Compound, Space group, Case, Method, Calculated Eg [eV], experiment
WAs2, C2/m, on the lattice of NbAs2, DFT-HSE06, 0.00, -
Ge2N2O, Cmc21, +3% biaxial strain in the (001) plane, HSE03, 3.28, -
Li2SnWO6, P4/m, at 2.5 GPa, DFT-HSE06, 3.52, -
LuZn3PAs2, P-6m2, +1% uniaxial strain along [0001], PBE0@PBE, 2.22, -
ordered Al0.5Ga0.5Sb, P-4m2, -, HSE06@PBE, 1.08, -
SnTiPbSrO6, P42/mmc, -, DFT-PBE, 2.47, -
TaKO3, Pnma, -, DFT-PBEsol, 1.67, "TaKO3 (cubic perovskite, Pm-3m): band gap 3.65 eV (77 K, second of two analyses of same data, Faraday effect)"
Bi2Te3, -, "nanosheet, +2% uniaxial strain along a shortest lattice vector", HSE06@PBE, 1.33, -
RbLiO8Br2, R3m, -, PBE+D3(BJ), 2.45, -
HfSrSb2Te2, P4mm, "-2.25% biaxial strain in the (100) plane, other dimensions held", r2SCAN0, 0.00, -
AlMoTi2C2, P63mc, -3% biaxial strain in the (11-20) plane, DFT (LDA), 0.00, -
wurtzite ZnSe, -, -, GW (G0W0 from PBE), 2.41, "band gap 2.8 eV (wurtzite, 0 K, direct)"
InNaS2, R-3m, +2.4% biaxial strain in the (0001) plane, DFT-HSE06, 2.68, unstrained InNaS2 (R-3m): band gap 2.3 eV
AlGaO3, Cm, -, HSE06@PBE, 5.06, "AlGaO3 (alloy, R-3c): band gap 6.45 eV (film, XPS energy-loss onset)"
ordered Ta0.5Nb0.5N, Cm, -, DFT (LDA), 0.00, -
ordered Sc0.75In0.25N, I4/mmm, -, DFT-PBEsol, 0.55, -
cubic perovskite TiSrO3, -, -, DFT-HSE06, 3.32, "band gap 3.1 eV (powder, diffuse reflectance)"
TlGaPAs, Pmm2, "+2% uniaxial strain along [001], other dimensions held", DFT (LDA), 0.00, -
ordered Hf1.5Zr1.5N2, Cm, -, DFT-PBEsol, 0.00, -
Ag2BaSe2, P-3m1, -, GW (G0W0 from PBE), 1.23, -
Ga3AlP4, Pmm2, +3.38% shear strain between [100] and [010], DFT-PBE, 1.40, -
SnGe3O8, Immm, -, DFT-PBEsol, 1.19, -
Ir2Pd, I4/mmm, +0.8% biaxial strain in the (001) plane, SCAN, 0.00, -
WTa2CN2, Amm2, +3% uniaxial strain along [010], r2SCAN+rVV10, 0.00, -
Cd2AsI, P3m1, -, r2SCAN+rVV10, 0.15, -
AlGa5P6, P3m1, -, HSE06@PBE, 2.15, -
CuAl, P-1, -2% uniaxial strain along [001], r2SCAN+D4, 0.00, "unstrained CuAl (body-centered orthorhombic): band gap 0 eV (metallic, no gap)"
ZrCd2, I4/mmm, -1.5% biaxial strain in the (001) plane, DFT-PBE, 0.00, -
LiInO, P4/mmm, -0.75% biaxial strain in the (001) plane, DFT-r2SCAN, 0.00, -
zinc-blende AgBr, -, -, GW (G0W0 from PBE), 2.22, AgBr (Fm-3m): band gap 2.68 eV
BiSb3Se3Te3, -, "sheet, +2% uniaxial strain in its plane, at right angles to a shortest lattice vector", HSE06@PBE, 1.12, -
ZrSiS, P4/nmm, "+2.4% biaxial strain in the (001) plane, other dimensions held", DFT-PBE, 0.00, "unstrained ZrSiS (tetragonal layered, P4/nmm): band gap 0 eV (metallic, no gap)"